DFT results

In experiments on BrCs (Pm-3m), the static permittivity is 6.51 (298 K, at 1 MHz). With PBE+D3, we obtain for CsCl-type BrCs (Pm-3m, No. 221) a static permittivity of 7.9. Experimentally, LiNbO4Zn (P4322) has a volume of 11.07 Å³/atom (293 K, diffraction). Calculations on tetragonal spinel LiNbO<sub>4</sub>Zn with RPBE yield a volume of 11.8 Å³ per atom. As measured, GaMnPt (P63/mmc) has a saturation moment per atom of 0.8767 μB (Ni2In type, powder, 4 K, VSM magnetometry). Calculations on hexagonal GaMnPt (P6<sub>3</sub>/mmc, No. 194) with revTPSS (remark: in its own antiferromagnetic order) yield a net moment of 0.00 μB per atom. As measured, Bi2Te3 (R-3m) has a highest zone-centre phonon of 134 cm⁻¹ (tetradymite, Raman spectroscopy). With BLYP, we obtain for rhombohedral Bi<sub>2</sub>Te<sub>3</sub> (remark: it relaxed far from the starting structure; without LO-TO splitting) a top optical phonon of 130 cm⁻¹. In experiments on Ba2ZnWO6 (Fm-3m), the static permittivity is 29.1 (ceramic, at 6.8 GHz, sintered at 1330 C). Calculations on Ba2ZnWO6 (Fm-3m) with r2SCAN0 yield a static permittivity of 30.4. When Cu2CeSi2 (I4/mmm) is measured, the volume is 16.59 Å³/atom (198 K, diffraction). With BEEF-vdW, we obtain for tetragonal Cu2CeSi2 (I4/mmm) a volume of 16.7 Å³ per atom. As measured, SeSr (Fm-3m) has a bulk modulus of 45 GPa (powder, high-pressure X-ray diffraction). Calculations on rock-salt SeSr (Fm-3m, No. 225) with PBEsol yield a bulk modulus of 45 GPa. Calculations on CuHgO<sub>6</sub>Se<sub>2</sub> (P2<sub>1</sub>/c, No. 14) with r2SCANh yield an energy of formation of -0.76 eV per atom. Calculations on CuB2O4 (I-42d) with r2SCAN+D3 yield an energy of formation of -2.10 eV per atom. With rVV10, we obtain for AlB2-type NbB2 (P6/mmm) a volume of 9.4 Å³ per atom. Calculations on Ca<sub>3</sub>LiO<sub>6</sub>Os (R-3c, No. 167) with B3LYP (remark: in its own antiferromagnetic order) yield a net moment of 0.00 μB per atom. When Sn (Fd-3m) is measured, the C44 is 36 GPa (gray tin (α), single crystal). With r2SCAN0, we obtain for gray tin (Sn) an elastic constant C33 of 78.1 GPa, an elastic constant C44 of 40.2 GPa and an elastic constant C66 of 40.2 GPa.